DFT results

Compound & Symmetry & System & measured & Functional & Calculated smallest direct gap [eV] \\
\hline
2H-CuO$_2$Sc & - & using the CuInO$_2$ cell parameters & unstrained CuO2Sc (3-layer polytype, R-3m): optical gap = 3.88 eV (powder, UV-vis absorption spectra) & HSE06 hybrid DFT & 3.862 \\
Ge$_2$S$_2$SeSn$_2$Te & No. 6 & uniaxial strain ε = +0.8% along [001] & - & rev-vdW-DF2 & 0.569 \\
ordered chalcopyrite P$_2$SnZn & - & - & band gap = 1.45 eV (298 K) & LAK & 1.756 \\
Pb3Nb2O8 & C2 & - & - & HSE06 hybrid DFT & 4.622 \\
Cl$_6$SnTl$_2$ & No. 225 & -3.6% (001) biaxial strain & - & GW (G0W0 from PBE) & 4.131 \\
AlCsH$_4$ & No. 36 & - & - & mBJ & 4.902 \\
GeSi & No. 8 & - & - & HSE06 hybrid DFT & 1.433 \\
polar orthorhombic HfO$_2$ & No. 29 & P = 8 GPa & HfO2 (phase not stated) at ambient pressure: smallest direct gap = 5.9 eV & HSEsol & 6.170 \\
Ge$_7$Si & No. 156 & +1% (0001) biaxial strain & - & HSE06 hybrid DFT & 0.456 \\
HfO$_8$Ti$_3$ & No. 12 & - & - & HSE06 hybrid DFT & 3.491 \\
CsF$_2$Na & No. 166 & +0.5% (0001) biaxial strain & - & DFT (PBEsol) & 5.310 \\
CaF$_4$Hg & No. 65 & - & - & r2SCAN meta-GGA & 3.120 \\
Al$_6$As$_7$Ga & No. 119 & - & - & DFT (PBEsol) & 1.339 \\
GaInSSe & No. 160 & uniaxial strain ε = -1.5% along [11$\bar{2}$0] & - & PBE+D3 & 0.996 \\
calcite BLuO$_3$ & No. 167 & - & - & AM05 & 5.383 \\
W3S4Se2 & - & sheet, +3% uniaxial strain along a shortest lattice vector & - & GFN1-xTB (tight binding) & 1.919 \\
Al$_2$CaO$_6$Zr & No. 123 & using the PbAl$_2$ZrO$_6$ cell parameters & - & SCAN & 2.806 \\
MgZnGe2O6 & R3 & - & - & DFT (PBE) & 3.372 \\
Li2TaNbO6 & R-3 & -3.6% uniaxial strain along [0001] & - & GW (G0W0 from PBE) & 4.155 \\
Br$_2$CdO$_2$Zr & No. 99 & P = 1 GPa & - & HSE06@PBE & 2.938 \\
P$_2$Se$_3$ & No. 14 & - & - & revPBE+D3(BJ) & 1.642 \\
2H-SiC & P63mc & +2% biaxial strain in the (11-20) plane, other dimensions held & unstrained SiC (3C, F-43m): smallest direct gap = 6.0 eV (298 K) & HSE06@PBE & 5.003 \\
AlGaIn₂O₆ & #146 & - & - & PBEsol+D3 & 2.303 \\
GaIn$_3$SSe$_3$ & No. 156 & P = 8 GPa & - & DFT-LDA & 0.821 \\